DFT results

compound & symmetry & case & expt. & theory & remark & result \\
\hline
In3ScO6 & R-3 & - & - & vdW-DF2 & - & directionally averaged hole effective mass (harmonic mean) 2.190 m₀ \\
V2Re7 & P-3m1 & - & - & DFT-PBEsol & - & volume 14.2 Å³/atom \\
tetragonal CuGeOS & P4/nmm, tetragonal & - & - & TM & - & calculated electronic band gap 0.00 eV \\
triclinic C$_9$H$_5$N & P$\bar{1}$, triclinic & 4 GPa & - & HSE06+D3(BJ) & - & calculated electronic band gap 3.66 eV \\
rhombohedral Hf$_3$Fe$_4$Ga & R$\bar{3}$m, rhombohedral & - & - & DFT-r2SCAN & - & mass per unit volume 12.09 g/cm3; average nearest-neighbor distance ⟨d$_{NN}$⟩ 2.593 angstrom; length of lattice vector a 4.314 angstrom; unit-cell parameter c 21.20 angstrom; mean distance between the gallium site and the 8 closest atoms 2.649 angstrom \\
hexagonal InS & P6$_3$/mmc, hexagonal & 4 GPa & InS (Pnnm) at ambient pressure: volume 23.29 Å³/atom (diffraction) & HSE06+D3 & - & volume 24.2 Å³/atom \\
Ba2LaCoO6 & Fm-3m & +1% biaxial strain in the (001) plane & - & PET-OMat-S (machine-learned potential) & - & elastic strain energy 1.336 meV per atom; ⟨σ$_∥$⟩ (tension positive) 1.220 GPa \\
ScBN2 & C2/m & +2% uniaxial strain along [100], other dimensions held & - & rev-vdW-DF2 & - & calculated electronic band gap 0.00 eV \\
LiVTe2 & P63/mmc & - & - & PBEsol+DMFT & - & calculated electronic band gap 0.00 eV \\
tetragonal Cs$_2$IrBr$_5$ & P4/mmm, tetragonal & - & - & MACE-MPA-0 (machine-learned potential) & - & stiffness matrix element C44 3.48 GPa; Voigt-Reuss-Hill Poisson ratio ν$_{VRH}$ 0.245; longitudinal sound speed in the polycrystalline material 1.831 km s⁻¹; transverse sound velocity v$_t$ of the polycrystalline aggregate 1.064 km s⁻¹; Θ$_D$ (elastic) 103.2 K \\
orthorhombic Sr$_2$Cr$_2$O$_5$ & Pmmm, orthorhombic & using the Sr$_2$Ti$_2$O$_5$ cell parameters & - & DFT-r2SCAN & - & average DOS within approximately ±0.2 eV of the Fermi level 0.572 states/eV per atom; spin polarisation in the vicinity of the Fermi level 100 %; largest on-site spin moment 2.515 μ_B \\
orthorhombic CaMgW$_4$O$_{10}$ & Amm2, orthorhombic & using the CaMgV$_4$O$_{10}$ cell parameters & - & DFT-r2SCAN & - & calculated electronic band gap 0.00 eV \\
triclinic CoIrSb$_2$O$_8$ & P$\bar{1}$, triclinic & - & - & PBEsol+DMFT & - & max. long-lived d moment (PM state) 0.179 μ_B; maximum short-time (τ = 0) d-shell moment 1.269 μ_B; effective mass enhancement 1.081 \\
tetragonal Zr$_2$PtRu$_3$Si$_4$ & P$\bar{4}$m2, tetragonal & - & - & DFT-PBEsol & - & calculated electronic band gap 0.00 eV \\
Co4Ga & I4/m & - & - & DFT (LDA) & - & orbital magnetic moment of the most magnetic element 0.057 μ_B; Voigt-Reuss-Hill Poisson ratio ν$_{VRH}$ 0.329; longitudinal sound speed in the polycrystalline material 6.052 km s⁻¹; transverse sound velocity v$_t$ of the polycrystalline aggregate 3.058 km s⁻¹; Θ$_D$ (elastic) 466.9 K \\
rhombohedral CO$_2$ & R$\bar{3}$c, rhombohedral & 1 GPa & CO2 (Pa-3) at ambient pressure: volume 14.82 Å³/atom (150 K, diffraction) & HSE06+D3 & - & volume 13.7 Å³/atom \\
monoclinic In$_2$O$_3$ & C2/m, monoclinic & using the Sc$_2$O$_3$ cell parameters & unstrained In2O3 (cubic, Ia-3): band gap 2.6 eV (indirect, forbidden) & DFT-r2SCAN & - & calculated electronic band gap 1.79 eV \\
trigonal CaMgHg$_2$Al$_2$ & P$\bar{3}$m1, trigonal & - & - & SevenNet-0 (machine-learned potential) & - & E$_f$ -0.24 eV atom⁻¹ \\
rhombohedral K$_4$CuCl$_5$ & R3m, rhombohedral & - & - & DFT-PBEsol & - & electron effective mass 0.63 m₀ \\
monoclinic C$_2$H$_2$N$_6$O$_4$ & P2$_1$/c, monoclinic & 4.5 GPa & C2H2N6O4 (P21/c) at ambient pressure: volume 11.47 Å³/atom (293 K, diffraction) & DFT (LDA) & - & volume 8.8 Å³/atom \\
Lu2CN2O2 & P-3m1 & - & - & DFT-r2SCAN & - & bulk modulus B 139 GPa \\
Ag8Li & P-3m1 & -2.25% uniaxial strain along [0001], other dimensions held & - & CHGNet 0.3.0 (machine-learned potential) & - & elastic strain energy 2.790 meV per atom; uniaxial stress (+ tensile, − compressive) -2.521 GPa \\
trigonal Sn$_5$SiGe$_6$ & P3m1, trigonal & - & - & GFN1-xTB (tight binding) & - & stiffness matrix element C44 20.97 GPa; Voigt-Reuss-Hill Poisson ratio ν$_{VRH}$ 0.339; empirically predicted hardness H$_V$ 3.383 GPa; longitudinal sound speed in the polycrystalline material 4.154 km s⁻¹; transverse sound velocity v$_t$ of the polycrystalline aggregate 2.048 km s⁻¹; Θ$_D$ (elastic) 227.1 K \\
triclinic C$_5$H$_6$N$_2$O$_5$ & P$\bar{1}$, triclinic & - & - & DFT (LDA) & doubtful & electron effective mass 5.74 m₀ \\
Li2HgSiSSe3 & P1 & P1 order with 50% unlike pairs & - & DFT-PBEsol & doubtful & directionally averaged hole effective mass (harmonic mean) 0.755 m₀ \\
monoclinic NbTe2 & C2/m & - & volume 26.20 Å³/atom (diffraction) & DFT-PBEsol & - & volume 25.1 Å³/atom \\
tetragonal LaNiSnGe$_2$ & I4mm, tetragonal & - & - & SevenNet-l3i5 (machine-learned potential) & without LO-TO splitting & highest optical phonon frequency at Γ 255 1/cm \\
tetragonal ordered Mg$_{0.5}$Cd$_{0.5}$Se & P$\bar{4}$m2, tetragonal & - & - & SevenNet-0 (machine-learned potential) & - & bulk modulus B 45 GPa \\
trigonal In$_3$As$_2$Sb & P$\bar{3}$m1, trigonal & uniaxial [0001] strain of +2.4%, laterally clamped & - & DFT-r2SCAN & - & calculated electronic band gap 0.00 eV \\
FePt3Ni12 & P4/mmm & on the lattice of FeCo3Ni12 & - & DFT-PBEsol & - & average DOS within approximately ±0.4 eV of the Fermi level 1.323 states/eV per atom; spin polarisation in the vicinity of the Fermi level -37.27 %; largest on-site spin moment 2.677 μ_B \\
tetragonal Ca$_4$SbS$_2$Cl & I4/mmm, tetragonal & using the Ca$_4$AsS$_2$Cl cell parameters & - & DFT-r2SCAN & - & Hill-averaged shear modulus G$_H$ 36.66 GPa; E$_{Hill}$ 91.66 GPa; stiffness matrix element C11 152.4 GPa; stiffness matrix element C12 22.34 GPa; stiffness matrix element C13 21.34 GPa \\
β-BaCu$_2$S$_2$ & - & +1.8% shear, axes [001] and [100] & unstrained BaCu2S2 (α, Pnma): band gap 2.3 eV & DFT-r2SCAN & - & calculated lowest direct band-gap energy E$_{dir}$ 0.750 eV \\